First-principles data

rubidium triiodide (space group I4/mmm, no. 139) by PET-MAD-S 1.6 (machine-learned potential) → elastic modulus C44 1.91 GPa, VRH Poisson's ratio 0.345, polycrystalline longitudinal sound velocity 1.999 km s⁻¹, aggregate shear-wave velocity V_S 0.973 km s⁻¹, Debye temperature Θ_D from the average sound velocity 92.68 K
ZnHg₂STe₂ (space group P3m1, no. 156) by r2SCAN+D3(BJ) → elastic modulus C44 13.48 GPa, VRH Poisson's ratio 0.381, polycrystalline longitudinal sound velocity 3.002 km s⁻¹, aggregate shear-wave velocity V_S 1.317 km s⁻¹, Debye temperature Θ_D from the average sound velocity 143.4 K
YScN2 (space group P4/mmm) by MACE-MPA-0 (machine-learned potential) → elastic modulus C44 149.0 GPa, VRH Poisson's ratio 0.192, polycrystalline longitudinal sound velocity 8.597 km s⁻¹, aggregate shear-wave velocity V_S 5.309 km s⁻¹, Debye temperature Θ_D from the average sound velocity 736.1 K
TiHfCN (space group P3m1, no. 156) by PET-OMAD-S (machine-learned potential) → elastic modulus C44 100.7 GPa, VRH Poisson's ratio 0.261, polycrystalline longitudinal sound velocity 6.519 km s⁻¹, aggregate shear-wave velocity V_S 3.706 km s⁻¹, Debye temperature Θ_D from the average sound velocity 555.4 K [measured: TiHfCN (alloy, Fm-3m): Poisson's ratio 0.21 (sound velocity)]
ordered SnS₁.₇₅Se₀.₂₅ (space group P3m1, no. 156) by PET-MAD-S 1.6+D3(BJ) (machine-learned potential) → elastic modulus C44 10.38 GPa, VRH Poisson's ratio 0.263
Cu (space group Fm-3m) by DFT (PBEsol) → elastic modulus C44 91.62 GPa, VRH Poisson's ratio 0.340, polycrystalline longitudinal sound velocity 5.109 km s⁻¹, aggregate shear-wave velocity V_S 2.513 km s⁻¹, Debye temperature Θ_D from the average sound velocity 373.5 K [measured: C44 75.8 GPa (fcc, single crystal, 298 K), Poisson's ratio 0.34 (fcc, 298 K), longitudinal speed of sound 5.01 km/s (approximate), transverse speed of sound 2.27 km/s (approximate), Debye temperature 315 K (fcc)]
Al₆VZr (space group P4/mmm, no. 123) by MACE-MPA-0 (machine-learned potential) → elastic modulus C44 79.38 GPa, VRH Poisson's ratio 0.277, polycrystalline longitudinal sound velocity 6.832 km s⁻¹, aggregate shear-wave velocity V_S 3.792 km s⁻¹, Debye temperature Θ_D from the average sound velocity 500.4 K
W₃V₂N₅ (space group P6̄m2, no. 187) by PET-MAD-S 1.6 (machine-learned potential) → elastic modulus C44 135.9 GPa
SnSi₂ (space group P3m1, no. 156) by PET-OMat-S (machine-learned potential) → elastic modulus C44 35.85 GPa
NbAg₃S₄ (space group P4̄3m, no. 215) by DFT (PBEsol) → elastic modulus C44 9.36 GPa, VRH Poisson's ratio 0.289, polycrystalline longitudinal sound velocity 3.372 km s⁻¹, aggregate shear-wave velocity V_S 1.837 km s⁻¹, Debye temperature Θ_D from the average sound velocity 205.8 K
ordered GaP₀.₅As₀.₅ (space group P3m1, no. 156) by GFN1-xTB (tight binding) → elastic modulus C44 27.88 GPa, VRH Poisson's ratio 0.271, Vickers hardness H_V from an empirical formula 5.155 GPa, polycrystalline longitudinal sound velocity 4.974 km s⁻¹, aggregate shear-wave velocity V_S 2.788 km s⁻¹, Debye temperature Θ_D from the average sound velocity 323.9 K
ordered InP₀.₅Sb₀.₅ (space group P4̄m2, no. 115) by DFT (PBE) (remark: doubtful) → elastic modulus C44 29.24 GPa, VRH Poisson's ratio 0.297, Vickers hardness H_V from an empirical formula 3.235 GPa, polycrystalline longitudinal sound velocity 3.824 km s⁻¹, aggregate shear-wave velocity V_S 2.053 km s⁻¹, Debye temperature Θ_D from the average sound velocity 216.7 K